DFT results

Q: What does HSE06 give for Pb_In in YSc₃In₂N₆ [P3̄m1, No. 164] (1-in-8 replacement) (remark: doubtful: it includes the strain energy of another functional's geometry)?
A: The energy of substitution is 3.12 eV.

Q: What does PBEsol give for HfSc₂MnRu₂ [I4/mmm, No. 139]?
A: The V/N is 16.1 Å3/atom.

Q: What does r²SCAN give for the (112̄0) facet of In₃GaTe₄ [R3̄m, No. 166] (film thickness 10.7 Å)?
A: The mean nearest-neighbour distance is 2.898 Å, the height difference between the highest and lowest nuclei in the film is 9.658 Å and the minimum interatomic distance is 2.691 Å.

Q: What does r²SCAN give for a neutral S vacancy in La5Pb3S [P63/mcm] (36-atom cell)?
A: The average DOS within approximately ±0.4 eV of the Fermi level is 0.682 states/eV per atom.

Q: What does PBEsol give for Cs₂PoAt₆ [Fm3̄m, No. 225]?
A: The B0 is 13 GPa.

Q: What does MACE-MPA-0 (machine-learned potential) give for half-Heusler NbCoGe?
A: The polycrystalline longitudinal sound velocity is 6.164 km s⁻¹, the speed of sound (shear waves, polycrystal) is 3.167 km s⁻¹ and the Debye temperature from elastic constants is 421.2 K.

In experiments on undoped Ge2SSe (alloy, Pnma), the band gap is 1.38 eV (polarised absorption and photoreflectance).
Task: estimate the HISS result for V_Se⁰ (site 3 of 3) in Ge₂SSe [P3m1, No. 156] (48-atom host supercell).
Answer: theoretical maximum gap around the Fermi energy 0.633 eV and theoretical energy of the lowest unoccupied state relative to the highest occupied state 0.633 eV

Q: What does r2SCAN+rVV10 give for V_Sr⁰ in SrInP [P3m1, No. 156] (27-atom host supercell) (remark: doubtful)?
A: The cell spin magnetic moment is 0.168 Bohr magnetons and the maximum site-projected spin moment is 0.019 Bohr magnetons.

Task: estimate the r²SCAN result for the (100) facet of Zr₃Cu₄Al₂ [C2/m, No. 12] (film thickness 8.7 Å).
Answer: specific surface energy 1.81 J/m^2

Task: estimate the BEEF-vdW result for Ti_Sc (8-fold site) in Sc₄IrCoNi₂ [R3̄m, No. 166] (1-in-16 replacement).
Answer: average DOS within approximately ±0.4 eV of the Fermi level 0.674 states/eV per atom

Q: What does PET-MAD-S 1.6 (machine-learned potential) give for V₂Rh₃ [Immm, No. 71]?
A: The polycrystalline shear modulus in the Voigt-Reuss-Hill approximation is 62.92 GPa, the VRH Young's modulus is 171.6 GPa, the VRH Poisson's ratio is 0.364, the polycrystalline longitudinal sound velocity is 5.423 km s⁻¹, the speed of sound (shear waves, polycrystal) is 2.510 km s⁻¹ and the Debye temperature from elastic constants is 352.2 K.

Task: estimate the PBEsol result for V_Ru⁰ in Hf₂RuSi₂ [C2/m, No. 12] (30-atom cell, chemical potentials of the pure elements).
Answer: defect formation energy 2.18 eV